Formula & Space group & Theory & Volume [Å3/atom] & lab value \\
\hline
Sr$_2$OF$_2$ & No. 132 & r2SCAN+rVV10 & 20.8 & - \\
stannite SnBeCu$_2$Se$_4$ & - & r2SCAN+rVV10 & 21.2 & - \\
Ag$_2$CaTe$_2$ & No. 62 & r2SCAN+rVV10 & 27.0 & - \\
SiSeS & No. 14 & r2SCAN+rVV10 & 25.0 & - \\
WTi$_4$C$_5$ & No. 166 & DFT (r2SCAN) & 10.2 & - \\
SrGeO$_3$ & No. 2 & hybrid DFT (HSE06) & 15.2 & volume = 15.06 Å³/atom (diffraction) \\
1T-Ta$_2$CS$_2$ & - & vdW-DF3-opt2 & 15.9 & - \\
ordered SiSe$_{0.875}$S$_{0.125}$ & No. 2 & r2SCAN+D4 & 21.7 & - \\
HfThN$_2$ & No. 166 & DFT (r2SCAN) & 14.1 & - \\
ZnSrOSe & No. 186 & r2SCAN+rVV10 & 20.4 & - \\
AlMgSc & No. 194 & DFT (r2SCAN) & 20.1 & - \\
V$_5$Ba$_5$O$_{14}$ & No. 164 & r2SCAN+U & 14.6 & - \\